{"compound": "TaV2RuCN3", "space_group": "P3m1", "method": "r²SCAN+rVV10", "remark": "doubtful: it includes the strain energy of another functional's geometry", "E_f [eV atom⁻¹]": -0.6}
{"compound": "NiCu2AuSn2", "space_group": "I4mm", "system": "lattice parameters set to AgCu2AuSn2 values", "method": "PBEsol", "electronic density of states near the Fermi level (within about 0.2 eV) [states/eV per atom]": 0.480, "orientationally averaged unscreened plasma frequency [eV]": 6.098, "intraband plasma frequency ωp (E ∥ ab) [eV]": 6.296, "bare c-axis plasma frequency ωp,c [eV]": 5.681, "(ρλ)_avg over directions [10⁻¹⁶ Ω m²]": 9.955, "basal-plane ρλ [10⁻¹⁶ Ω m²]": 9.450}
{"compound": "HfIr2NiSi4", "space_group": "Pm", "system": "(010)-plane biaxial strain: +1.6%", "method": "MS2", "electronic density of states near the Fermi level (within about 0.2 eV) [states/eV per atom]": 0.516}
{"compound": "RbPbI2Br", "space_group": "P4/mmm", "method": "PBEsol", "V/N [A^3/atom]": 46}
{"compound": "SbFeO2F2", "space_group": "C2/c", "system": "+2% biaxial strain in the (100) plane", "method": "SevenNet-0 (machine-learned potential)", "strain energy per atom [meV/atom]": 3.702, "average in-plane stress (tensile positive) [GPa]": 2.074}
{"compound": "In2GaP3", "space_group": "I-4m2", "system": "(110)-plane biaxial strain: -2%", "method": "PBEsol", "remark": "without LO-TO splitting", "highest phonon wavenumber at q = 0 (without LO–TO splitting) [cm^-1]": 347}
{"compound": "ordered CdSe0.2Te0.8", "space_group": "R3m", "method": "PBE", "remark": "doubtful: it includes the strain energy of another functional's geometry", "E_f [eV atom⁻¹]": -0.5}
{"compound": "Al3PN2", "space_group": "Cmc21", "system": "uniaxial strain ∥ [001]: -1.5%", "method": "PBE", "remark": "doubtful", "directionally averaged hole effective mass (harmonic mean) [m_e]": 0.925}
{"compound": "Ge2SiN4", "space_group": "Pm", "system": "uniaxial strain ∥ [010]: +2%, transverse dimensions constant", "method": "PBE+D3(BJ)", "calculated bandgap [eV]": 2.9}
{"compound": "Pb3S2Se", "space_group": "Immm", "system": "uniaxial strain ∥ [100]: +1.5%", "method": "PET-MAD-S 1.6 (machine-learned potential)", "V/N [A^3/atom]": 28}
{"compound": "MgHgZn2Te4", "space_group": "P-4m2", "method": "PBE+D3(BJ)", "E_f [eV atom⁻¹]": -0.4}
{"compound": "potassium niobate", "space_group": "Pm-3m", "method": "PBE", "V/N [A^3/atom]": 13, "expt.": "KNbO3 (P4mm): volume 12.98 Å³/atom (diffraction)"}
{"compound": "InYO3", "space_group": "P3m1", "system": "on the lattice of LaYO3", "method": "r2SCAN", "calculated lowest direct band-gap energy E_dir [eV]": 1.649}
{"compound": "GeSiO4", "space_group": "I-4m2", "method": "PBEsol", "electron band mass [m_e]": 0.38}
{"compound": "NaLiSc2S4", "space_group": "P4/mmm", "method": "PET-OMAD-S (machine-learned potential)", "arithmetic mean of the Voigt and Reuss shear moduli [GPa]": 48.08, "Hill-averaged Young's modulus [GPa]": 119.0, "elastic stiffness coefficient c11 [GPa]": 147.6, "elastic stiffness coefficient c12 [GPa]": 31.65, "elastic stiffness coefficient c13 [GPa]": 27.03, "elastic stiffness coefficient c33 [GPa]": 223.7}
{"compound": "WAsBi", "space_group": "Pmn21", "method": "PBE", "electronic density of states near the Fermi level (within about 0.2 eV) [states/eV per atom]": 0.547}
{"compound": "ZrNbN2", "space_group": "P4/mmm", "system": "(001)-plane biaxial strain: +2.4%", "method": "PW91", "V/N [A^3/atom]": 12}
{"compound": "LiMgP", "space_group": "P4/nmm", "method": "PBEsol", "remark": "without LO-TO splitting", "highest phonon wavenumber at q = 0 (without LO–TO splitting) [cm^-1]": 455}
{"compound": "indium monosulfide", "system": "nanosheet", "method": "PBE", "mean distance to the closest neighbouring atom [Å]": 2.551, "vertical height h between the lowest and highest atoms [Å]": 5.183, "a-axis lattice constant [Å]": 3.919, "mean S-site bond distance (CN = 3) [Å]": 2.551}
{"compound": "GeSiAs2O", "space_group": "Cc", "system": "-1.2% biaxial strain in the (100) plane", "method": "PBEsol", "electron band mass [m_e]": 0.32}
{"compound": "PbSn3O4", "system": "nanosheet, uniaxial strain of -1.2% parallel to the shortest primitive vector", "method": "PET-OMat-S+D3(BJ) (machine-learned potential)", "remark": "doubtful: it relaxed to a cell whose proportions differ from the given one's by over 8%", "strain energy per atom [meV/atom]": 0.084, "uniaxial membrane stress (negative in compression) [N/m]": -0.066}
{"compound": "ordered Hf0.5Zr0.5O2", "space_group": "P21212", "method": "SCAN", "remark": "doubtful: it includes the strain energy of another functional's geometry", "E_f [eV atom⁻¹]": -3.9}
{"compound": "CdZn3S2Se2", "space_group": "Cmm2", "system": "(100)-plane biaxial strain: +1.6%", "method": "SevenNet-0+D3(BJ) (machine-learned potential)", "strain energy per atom [meV/atom]": 3.707, "average in-plane stress (tensile positive) [GPa]": 1.643}
{"compound": "Mg3PbO4", "space_group": "I4mm", "method": "LDA", "directionally averaged hole effective mass (harmonic mean) [m_e]": 1.373}
{"compound": "zinc-blende cadmium selenide", "method": "MS2", "remark": "without LO-TO splitting", "highest phonon wavenumber at q = 0 (without LO–TO splitting) [cm^-1]": 164, "expt.": "zone-centre TO phonon 169 cm⁻¹ (zincblende, 300 K)"}
{"compound": "ordered Zr0.5Ti0.5O2", "space_group": "R-3m", "method": "rigid-ion Morse (force field)", "elastic stiffness coefficient c44 [GPa]": 226.3, "Poisson's ratio (Hill)": 0.331, "polycrystalline longitudinal sound velocity [km s⁻¹]": 8.573, "polycrystalline transverse sound velocity [km s⁻¹]": 4.305, "Debye characteristic temperature from elastic data [K]": 656.0}
{"compound": "SnSi3O8", "space_group": "C2/m", "system": "+1% uniaxial strain along [010]", "method": "PBE", "longest Sn–X distance (X = first-shell neighbor) [Å]": 2.062, "mean lateral strain ε_lat [%]": -0.337}
{"compound": "GeSi5", "space_group": "P3m1", "method": "PET-OMAD-S (machine-learned potential)", "E_f [eV atom⁻¹]": 0.0}
{"compound": "tantalum pentoxide", "space_group": "Pmmn", "method": "PBE", "lowest optical phonon frequency at Γ (imaginary shown as negative) [cm^-1]": 24.55, "relative permittivity εr (electronic contribution, averaged over directions)": 5.250, "n∞ (orientational average)": 2.291, "expt.": "Ta2O5 (phase not stated): electronic permittivity 4.84 (from refractive index squared), refractive index 2.27 (at 488 nm)"}
{"compound": "NaSbN2", "space_group": "R-3m", "method": "LDA", "remark": "doubtful: it includes the strain energy of another functional's geometry", "E_f [eV atom⁻¹]": -0.1}
{"compound": "LiZrPt2", "space_group": "Fm-3m", "system": "at a pressure of 6 GPa", "method": "PBEsol", "a-axis lattice constant [Å]": 6.268, "volumetric mass density [g/cm³]": 13.17, "mean distance to the closest neighbouring atom [Å]": 2.714, "min. Zr–1NN distance [Å]": 2.714, "longest Zr–X distance (X = first-shell neighbor) [Å]": 2.714, "volume change [%]": -3.511}
{"compound": "Ga3As2Sb", "space_group": "Imm2", "system": "lattice parameters set to In3As2Sb values", "method": "PET-OMat-S (machine-learned potential)", "arithmetic mean of the Voigt and Reuss shear moduli [GPa]": 24.59, "Hill-averaged Young's modulus [GPa]": 49.36, "Poisson's ratio (Hill)": 0.004, "polycrystalline longitudinal sound velocity [km s⁻¹]": 3.437, "polycrystalline transverse sound velocity [km s⁻¹]": 2.425, "Debye characteristic temperature from elastic data [K]": 247.1}